{"formula": "Mn2CoGa", "sg": "F-43m", "case": "+3.6% biaxial strain in the (001) plane, other dimensions held", "xc": "LDA", "remark": "doubtful", "calculated band gap [eV]": 0.00, "observed": "unstrained Mn2CoGa (F-43m): band gap = 0 eV (metallic, no gap)"}
{"formula": "RbCrS₂", "sg": "R3m", "xc": "MS-B86bl", "calculated band gap [eV]": 1.89}
{"formula": "MgBeGe₂P₄", "sg": "I-4", "case": "-3.6% equibiaxial strain in (001), other strain components zero", "xc": "r2SCANh", "calculated band gap [eV]": 1.82}
{"formula": "Si9Ge3N16", "sg": "P1", "xc": "HSE06", "calculated band gap [eV]": 5.55}
{"formula": "Li2N3Br", "sg": "P4/mbm", "xc": "revTPSS", "calculated band gap [eV]": 3.38}
{"formula": "Ga₃PSb₂", "sg": "I-4m2", "case": "at 0.5 gigapascals", "xc": "M06-SX", "calculated band gap [eV]": 0.97}
{"formula": "AuAg₄Sn", "sg": "C2/m", "xc": "LDA", "calculated band gap [eV]": 0.00}
{"formula": "Cu₂ScInW₄O₁₆", "sg": "C2", "xc": "SCAN0", "calculated band gap [eV]": 3.02}
{"formula": "SnSi₆C", "sg": "Cm", "xc": "HISS", "calculated band gap [eV]": 0.00}
{"formula": "Ti3WO8", "sg": "Immm", "xc": "vdW-DF2", "calculated band gap [eV]": 0.00}
{"formula": "GeSi₃", "sg": "P-6m2", "case": "in the unit cell of SnSi₃", "xc": "HSE06", "calculated band gap [eV]": 1.01}
{"formula": "CaNbVO₆", "sg": "Cm", "xc": "HSE06", "calculated band gap [eV]": 4.18}
{"formula": "CdPbO₃", "sg": "R-3", "xc": "r2SCAN", "calculated band gap [eV]": 0.29}
{"formula": "CaAg₂S₂", "sg": "I4₁/amd", "xc": "r2SCAN", "calculated band gap [eV]": 2.22}
{"formula": "NaLi₂BrI₂", "sg": "I4/mmm", "xc": "MS1", "calculated band gap [eV]": 4.94}
{"formula": "MgZn3S2Te2", "sg": "R3m", "xc": "PBEsol", "calculated band gap [eV]": 0.38}
{"formula": "Zn₅S₂SeTe₂", "sg": "R3m", "xc": "RS-DDH+SOC", "calculated band gap [eV]": 1.03}
{"formula": "Cs₃AuC₄N₄", "sg": "R3c", "xc": "GW (G0W0 from r2SCAN)", "calculated band gap [eV]": 6.34}
{"formula": "RbScTe2", "sg": "P63/mmc", "case": "on the lattice of RbYTe2", "xc": "HSE06", "calculated band gap [eV]": 1.97}
{"formula": "GaAlSe₃", "sg": "R32", "xc": "HSE06", "calculated band gap [eV]": 0.85}
{"formula": "Tl₂PdHgCl₆", "sg": "C2/m", "case": "under +4.5% shear between [001] and [010]", "xc": "r2SCAN", "calculated band gap [eV]": 1.64}
{"formula": "NiO", "sg": "R-3m", "xc": "LDA+U", "calculated band gap [eV]": 3.25, "observed": "band gap = 4.0 eV (powder, O K-edge x-ray emission and absorption)"}
{"formula": "CdTe", "sg": "Pmmn", "xc": "HSE06", "calculated band gap [eV]": 1.56, "observed": "CdTe (cubic, F-43m): band gap = 1.45 eV"}
{"formula": "wurtzite CdSe", "sg": "P63mc", "case": "+0.75% uniaxial strain along [11-20]", "xc": "PBEsol+D3", "calculated band gap [eV]": 0.46, "observed": "unstrained CdSe (P63mc): band gap = 1.7 eV (300 K)"}
{"formula": "Sr₂Cu₂SiGe", "sg": "P-6m2", "xc": "HSE06", "calculated band gap [eV]": 0.00}
{"formula": "GeTiO₄", "sg": "Cc", "case": "(100) plane strained biaxially by +2%", "xc": "evGW0@PBEsol", "remark": "doubtful: the cells may differ in a second way, such as a distortion that only some of them made, so their differences needn't come from the stated change", "calculated band gap [eV]": 7.28}
{"formula": "Ga4P2BiSb", "sg": "P-4m2", "xc": "HSE06", "calculated band gap [eV]": 0.34}
{"formula": "W2SSe3", "sg": "P-1", "xc": "MS1", "calculated band gap [eV]": 0.00}
{"formula": "Ti3NiPd2Ge3", "sg": "Amm2", "case": "+4.5% uniaxial strain along [100]", "xc": "r2SCAN+SOC", "calculated band gap [eV]": 0.00}
{"formula": "chalcopyrite ZnSiP₂", "case": "(001) plane strained biaxially by +1%", "xc": "HSE06", "calculated band gap [eV]": 1.89, "observed": "unstrained ZnSiP2 (I-42d): band gap = 2.08 eV (300 K, pseudodirect, reflectance spectra)"}
{"formula": "VRu₂", "sg": "Immm", "case": "(100) plane strained biaxially by -0.8%", "xc": "PBEsol", "calculated band gap [eV]": 0.00}
{"formula": "Al4NPAs2", "sg": "Pm", "case": "on the lattice of Ga4NPAs2", "xc": "HSE06", "calculated band gap [eV]": 0.38}